Calculated properties

Formula, Symmetry, System, Method, Remark, Result, measured
MgZnO2, Pmc21, -, PBE, -, volume 12.3 Å³/atom, -
NaLiAl2O4, "Pc, No. 7", -, MACE-MPA-0 (machine-learned potential), -, lowest optical phonon at the zone centre (negative if imaginary) 143.1 cm⁻¹, -
Ga2AlNAs2, P3m1, -, PBEsol, -, elastic constant C33 181.8 GPa; elastic constant C44 38.35 GPa, -
TiO2, "P3_221, No. 154", -, PBEsol, -, mean electron effective mass 1.15 m_e, "TiO2 (anatase, I41/amd): electron mass = 1 m_e (smallest effective mass, slightly oxygen-deficient)"
cubic perovskite SrCoO3, "Pm-3m, No. 221", -, PBEsol, -, lattice constant a 3.783 Å; density 5.968 g/cm³; mean distance to the nearest neighbour 2.048 Å; shortest distance from Co to its first shell of neighbours 1.891 Å; longest distance from Co to its first shell of neighbours 1.891 Å, "a = 3.855 Å (cubic perovskite), density = 5.605 g/cm³ (perovskite, from unit-cell volume)"
AgAl, "P-6m2, No. 187", -, r2SCAN, -, calculated band gap 0.00 eV, -
CuBiAsCl, R3m, at 1 GPa, GLLB-SC, -, calculated band gap 1.56 eV, -
ScSi2TaO8, "I-4m2, No. 119", -, MACE-MPA-0+D3(BJ) (machine-learned potential), -, shear modulus (Hill average) 98.73 GPa; Young's modulus (Hill average) 256.8 GPa; elastic constant C11 386.0 GPa; elastic constant C12 83.46 GPa; elastic constant C13 137.3 GPa; elastic constant C33 465.8 GPa, -
TaHf4C2N3, "R-3m, No. 166", biaxially strained by +2.4% in the (0001) plane, LDA, -, volume 11.6 Å³/atom, -
Zr2TaNbN4, "Pmm2, No. 25", -, LDA, -, calculated band gap 0.00 eV, -
HfSiO4, "P-6m2, No. 187", -, r2SCAN+rVV10, -, volume 22.7 Å³/atom, HfSiO4 (I41/amd): volume = 10.73 Å³/atom (diffraction)
NaSb, "P2_1/c, No. 14", -, r2SCAN, -, volume 29.8 Å³/atom, volume = 29.80 Å³/atom (diffraction)
La3TiSc2O9, "Cmmm, No. 65", -, r2SCAN, -, net magnetic moment 0.06 μB/atom, -
rocksalt AlAs, -, -, LDA, without LO-TO splitting, highest zone-center phonon frequency 194 cm-1, "AlAs (zinc blende, F-43m): highest zone-centre phonon = 363 cm⁻¹ (Raman)"
La2YAl3O9, P4/mmm, -, PBE, -, bulk modulus 194 GPa, -
MnP-type RhGe, -, +1.6% [100] uniaxial strain, r2SCAN, -, volume 15.1 Å³/atom, unstrained RhGe (Pnma): volume = 15.01 Å³/atom (diffraction)
AlS, P63mc, on the lattice of GaS, r2SCAN+D3(BJ)-ATM, without LO-TO splitting, highest zone-center phonon frequency 501 cm-1, -
TaInSe2, "P-6m2, No. 187", same cell size and shape as TaInS2, r2SCAN+rVV10, -, calculated band gap 0.00 eV, -
CuO, "P6_3mc, No. 186", -, rev-vdW-DF2, -, calculated band gap 0.00 eV, -
WVS2Se2, "P3m1, No. 156", biaxially strained by -1% in the (0001) plane, vdW-DF-cx, -, density of states within about 0.2 eV of the Fermi level 0.271 states/eV per atom; spin polarisation near the Fermi level -34.69 %; largest spin moment on one atom 0.809 μB, -
TiMoN2O2, "C2/m, No. 12", -, PBEsol, -, calculated smallest direct gap 1.585 eV, -
SrTiO3, "P4mm, No. 99", biaxially strained by +1.6% in the (001) plane, HSE06, doubtful: it includes the strain energy of another functional's geometry, energy relative to the unstrained cell 5.190 meV/atom, -
3R-WS2, -, -, GFN1-xTB (tight binding), -, bulk modulus 62 GPa, WS2 (P63/mmc): bulk modulus = 61 GPa
Ag6InSn, "P4/mmm, No. 123", biaxially strained by +2% in the (001) plane, LDA, -, lattice constant a 5.902 Å; lattice constant c 4.010 Å; density 10.47 g/cm³; mean distance to the nearest neighbour 2.887 Å; shortest distance from Sn to its first shell of neighbours 2.907 Å; longest distance from Sn to its first shell of neighbours 2.951 Å, -
InBeAs, "P6_3/mmc, No. 194", -, r2SCAN, -, density of states within about 0.2 eV of the Fermi level 0.217 states/eV per atom, -
AgGaTe2, I-42d, -, HSE06@PBE, -, calculated smallest direct gap 1.115 eV, "band gap = 1.32 eV (chalcopyrite, direct)"
CuPS2, "Amm2, No. 38", -, PBEsol, -, density of states within about 0.2 eV of the Fermi level 0.321 states/eV per atom; mean Fermi velocity 5.323 10⁵ m/s, -
Yb3SnO, "Pm-3m, No. 221", -, PBEsol, doubtful, density of states within about 0.2 eV of the Fermi level 0.040 states/eV per atom; shear modulus (Hill average) 60.88 GPa; Young's modulus (Hill average) 142.2 GPa; elastic constant C11 153.0 GPa, -
CrCoB2, Amm2, -, PBE, -, density 6.763 g/cm³; mean distance to the nearest neighbour 1.973 Å; lattice constant a 2.931 Å; lattice constant b 2.942 Å; lattice constant c 7.547 Å; mean distance from the Cr site to its 7 nearest neighbours 2.162 Å, -
LiAuF6, "R-3, No. 148", biaxially strained by +1.6% in the (0001) plane, PBEsol, without LO-TO splitting, highest zone-center phonon frequency 613 cm-1, -
Mg2ScTaO6, "Pmm2, No. 25", -, PBE, -, mean electron effective mass 0.48 m_e, -
VFe2Al, Fm-3m, -1% biaxial strain in the (110) plane, WC, -, lowest optical phonon at the zone centre (negative if imaginary) 235.5 cm⁻¹, -